Simulation summary

PBE run on tetragonal HfO2 [P4/nmm, No. 129] finished: density ρ = 11.06 g/cm^3, decomposition energy ΔEd (compound minus competing phases) = 248 meV per atom, E_coh per atom = 7.44 eV per atom; vs measured: HfO2 (phase not stated): density = 10.108 g/cm³ (X-ray diffraction), cohesive energy = 7.815 eV per atom (heats of formation)
r2SCAN+rVV10 run on orthorhombic GdSeI [Pmmn, No. 59] finished: volume = 35.9 Å^3/atom
r2SCAN run on orthorhombic BeMnO2 [Pna21, No. 33] finished: volume = 9.4 Å^3/atom
r2SCAN run on hexagonal Hf2OsAl3 [P63/mmc, No. 194], spin-unpolarized finished: volume = 16.7 Å^3/atom
r2SCAN+rVV10 run on tetragonal GdTcO4Br2 [I-4m2, No. 119] finished: magnetization M = 0.00 μB/atom
a fit to the RPA's screening (on r2SCAN's bands) run on hexagonal CsK2Cd3P3 [P-62m, No. 189] finished: screening wave vector = 1.12 Å⁻¹
r2SCAN run on orthorhombic CsZnScTe3 [Cmcm, No. 63] finished: magnetization M = 0.00 μB/atom
PBEsol+DMFT at 600 K, paramagnetic run on rhombohedral KCu3PdO6 [R-3m, No. 166], double counting: following, kelvin: 600 finished: gap in the paramagnetic DMFT spectral function = 0.0 eV, correlation-induced mass enhancement calculated with DMFT = 2.7, Sommerfeld coefficient γ per formula unit from DMFT = 48.0 mJ/(mol K²), maximum persistent local moment μ_loc (one Cartesian component, paramagnetic DMFT) = 0.5 μB, largest instantaneous local magnetic moment along one axis from DMFT = 0.90 μB
r2SCAN run on tetragonal Rb2AgF6 [I4/mmm, No. 139] finished: energy cost of F2 loss = 1.77 eV per molecule, first-step weight loss due to F2 release = 4.8 %
r2SCAN run on orthorhombic YRhP [Pnma, No. 62] finished: occupied Rh d-state mismatch relative to copper = 0.52 eV
r2SCAN run on orthorhombic GdBC [Cmmm, No. 65] finished: magnetization M = 2.39 μB/atom
r2SCAN linear response, Monte Carlo run on tetragonal Sr3Tc2O7 [I4/mmm, No. 139] finished: Néel point calculated by the linear-response method = 632 K
PBE force theorem, Monte Carlo run on orthorhombic Sc2HfFe6 [Imma, No. 74], transition: Curie finished: force-theorem Curie point = 966 K
r2SCAN run on Lu2NbO5(OH) [P-1] finished: r2SCAN electronic dielectric constant = 4.33
r2SCAN run on hexagonal Sc2NiAl3 [P63/mmc, No. 194] finished: volume = 16.6 Å^3/atom
r2SCAN run on rhombohedral Cs3(TeO3)I [R3m, No. 160] finished: E_form = -1.62 eV per atom
r2SCAN run on LuAu2Zn [R-3m] finished: modulus of rigidity = 22 GPa, E = 61 GPa
r2SCAN run on tetragonal Na4Cu4Se3S [P4mm, No. 99] finished: magnetization M = 0.00 μB/atom
PBE run on Cu4FeS5 [Cmc21] finished: volume = 17.8 Å^3/atom
r2SCAN run on orthorhombic ScPt2Si [Cmcm, No. 63] finished: E_form = -1.21 eV per atom
r2SCAN run on rhombohedral HfN [R-3m, No. 166] finished: magnetization M = 0.00 μB/atom
r2SCAN+U run on Fe2O3 [Pbca] finished: E_form = -1.67 eV per atom; vs measured: Fe2O3 (haematite, R-3c): formation enthalpy = -824.2 kJ/mol, or -1.708 eV/atom (298.15 K)
r2SCAN+rVV10 run on orthorhombic RbOH·H2O [Cmc21, No. 36] finished: E_form = -1.31 eV per atom; vs measured: RbOH(H2O) (phase not stated): formation enthalpy = -178.98 kcal/mol (single crystal, 298 K)
r2SCAN run on B2O3 [C2] finished: computed band gap = 6.98 eV; vs measured: B2O3 (amorphous): optical gap = 7.2 eV (UV absorption edge)
PBE run on cubic KSrBi [F-43m, No. 216] finished: magnetization M = 0.00 μB/atom
r2SCAN+rVV10 run on K4CrAgAs3 [P21/m] finished: maximum on-site magnetic moment = 3.30 μB, magnetisation μ0M = 0.00 T, energy of the lowest non-ferromagnetic order relative to the ferromagnetic state = -149 meV per magnetic atom
HSEsol run on tetragonal SrMgSiS4 [I-4, No. 82] finished: magnetization M = 0.00 μB/atom
r2SCAN+rVV10 run on Li3Gd5Pt3Te9 [P31m] finished: computed min. direct gap = 0.76 eV
G0W0@r2SCAN run on YRhTe [F-43m], start: r²SCAN finished: minimum direct band gap Eg (G0W0 on r2SCAN) = 0.75 eV, minimum direct gap minus fundamental gap from G0W0 on top of r2SCAN = 0.00 eV
PBE run on hexagonal Ru7B3 [P63mc, No. 186] finished: volume = 11.5 Å^3/atom; vs measured: volume = 11.37 Å³/atom (diffraction)
r2SCAN+U run on trigonal Zn4FeScO7 [P3m1, No. 156] finished: volume = 11.6 Å^3/atom
r2SCAN run on cubic ScAgSn [F-43m, No. 216], spin-unpolarized finished: volume = 22.7 Å^3/atom; vs measured: ScAgSn (P-62m): volume = 20.94 Å³/atom (293 K, diffraction)